Q: What does r²SCAN give for Ni3Pd5 (Im-3m, no. 229)?
A: The volume is 13.5 Å³ per atom.

Task: estimate the r²SCAN result for FeNi4SbTe2 (Pc, no. 7).
Answer: volume 18.6 Å³ per atom

Task: estimate the r²SCAN result for Cs2PtI4Cl2 (P42/mnm).
Answer: volume 39.7 Å³ per atom

Task: estimate the r²SCAN result for Sr8CaAu6O12 (P-421c).
Answer: volume 18.7 Å³ per atom

Q: What does r²SCAN give for Hf2NbCrC4 (R-3m, no. 166)?
A: The volume is 11.3 Å³ per atom.

Task: estimate the r²SCAN+rVV10 result for HgIn2Te2 (P-3m1, no. 164).
Answer: volume 36.8 Å³ per atom

Q: What does r²SCAN+U give for Ca3Co3Fe2O12 (Pm)?
A: The volume is 10.2 Å³ per atom.

Q: What does r²SCAN give for Zn2WO5 (P212121, no. 19) (no spin)?
A: The volume is 13.7 Å³ per atom.

Task: estimate the r²SCAN result for Mg2IrO4 (Pbam, no. 55).
Answer: volume 10.6 Å³ per atom

Task: estimate the r²SCAN result for K3BaBi4MnFe7O20 (Pmm2, no. 25).
Answer: volume 13.1 Å³ per atom

Q: What does r²SCAN give for Ca2Mg2OF6 (Fd-3m, no. 227)?
A: The volume is 12.3 Å³ per atom.

Q: What does r²SCAN give for Cu2MoO3 (Pm, no. 6)?
A: The volume is 13.2 Å³ per atom.

Q: What does PBEsol give for Sr3Fe4O9 (Pm, no. 6)?
A: The volume is 13.8 Å³ per atom.

Q: What does r²SCAN+rVV10 give for Mn2Te2Se (C2/c, no. 15)?
A: The volume is 26.3 Å³ per atom.

Task: estimate the r²SCAN+rVV10 result for In2SiTe5 (P-1, no. 2).
Answer: volume 36.3 Å³ per atom

Q: What does r²SCAN+U+rVV10 give for Cs3ScI6 (P21/c, no. 14) (no spin)?
A: The volume is 48.8 Å³ per atom.

In the lab, Co2MnSi (Fm-3m) shows a volume of 11.09 Å³/atom (diffraction).
Task: estimate the r²SCAN result for full-Heusler Co2MnSi.
Answer: volume 10.9 Å³ per atom

Q: What does r²SCAN+rVV10 give for Sc2WN4 (Pnma)?
A: The volume is 12.9 Å³ per atom.

Task: estimate the r²SCAN result for Hf2Ag3B3 (Amm2, no. 38).
Answer: volume 13.4 Å³ per atom

Q: What does r²SCAN give for ThAgSbO (P4/nmm, no. 129)?
A: The volume is 20.6 Å³ per atom.

Task: estimate the r²SCAN+rVV10 result for ScSn2Bi3 (R3m, no. 160).
Answer: volume 32.9 Å³ per atom

Task: estimate the r²SCAN result for GdAsO3 (P63/mmc).
Answer: volume 14.2 Å³ per atom

Task: estimate the r²SCAN+rVV10 result for AcSbS3 (I4/mcm, no. 140).
Answer: volume 25.8 Å³ per atom

Q: What does r²SCAN+U give for SrLaFeMoO6 (P21, no. 4)?
A: The volume is 12.7 Å³ per atom.

Q: What does r²SCAN+rVV10 give for Bi2Sb2TeSe5 (P-1)?
A: The volume is 30.4 Å³ per atom.

Q: What does r²SCAN give for BaCaGe (Pnma, no. 62)?
A: The volume is 33.3 Å³ per atom.

Task: estimate the PBEsol result for NbMnBe2 (R-3m, no. 166).
Answer: volume 11.2 Å³ per atom

Q: What does r²SCANh give for β-Al2TiO5 (Cmcm)?
A: The volume is 10.1 Å³ per atom.

Q: What does r²SCAN give for Cr2Ga3Si (P4/mmm, no. 123)?
A: The volume is 15.7 Å³ per atom.

In experiments on SnO2 (P42/mnm), the volume is 11.91 Å³/atom (diffraction).
Task: estimate the r²SCAN+rVV10 result for fluorite-type tin(IV) oxide.
Answer: volume 10.8 Å³ per atom

Task: estimate the r²SCAN result for Sc2ZrTaN5 (P-1, no. 2).
Answer: volume 12.7 Å³ per atom

Task: estimate the r²SCAN+U result for FeInHf2O6 (P-1, no. 2).
Answer: volume 13.7 Å³ per atom